Calculated properties

## VS2 [P6_3mc]
r²SCAN+rVV10 results
net magnetic moment: 0.0 μB/atom

## perovskite-type EuRh3B
r2SCAN results
net magnetic moment: 1.1 μB/atom

## Ti2OF5 [I4/mmm]
r2SCAN results
net magnetic moment: 0.1 μB/atom

## NiIr [I4_1/amd]
r2SCAN results
net magnetic moment: 0.0 μB/atom

## ordered MnBr0.5Cl1.5 [C2/m]
r²SCAN+U+rVV10 results
net magnetic moment: 0.0 μB/atom

## Sr3FeRhO7 [I4mm]
r²SCAN+U results
net magnetic moment: 0.0 μB/atom

## Ba3Fe2PtO9 [P6_3mc]
r2SCAN results
net magnetic moment: 0.0 μB/atom

## CaMn2As2 [P-3m1]
r2SCAN results
net magnetic moment: 0.0 μB/atom

## EuNi2Ge2 [I4/mmm]
r2SCAN results
net magnetic moment: 0.0 μB/atom

## BaMo2(PO4)3 [R-3c]
r2SCAN results
net magnetic moment: 0.3 μB/atom

## La4CuO7 [C2/m]
r2SCAN results
net magnetic moment: 0.0 μB/atom

## CaFe2Ti2(PO4)6 [R3]
r2SCAN results
net magnetic moment: 0.2 μB/atom

## FeNb4S8 [P63/mmc]
r2SCAN results
net magnetic moment: 0.0 μB/atom

## Co2FeAl [Fm-3m]
r2SCAN results
net magnetic moment: 1.3 μB/atom
measured: saturation moment per atom 1.323 μB (L2_1 Heusler, partly disordered, SQUID magnetometry)

## Mn3Al10 [P6_3/mmc]
r2SCAN results
net magnetic moment: 0.0 μB/atom

## NiSnO3 [R3c]
r²SCAN+U results
net magnetic moment: 0.0 μB/atom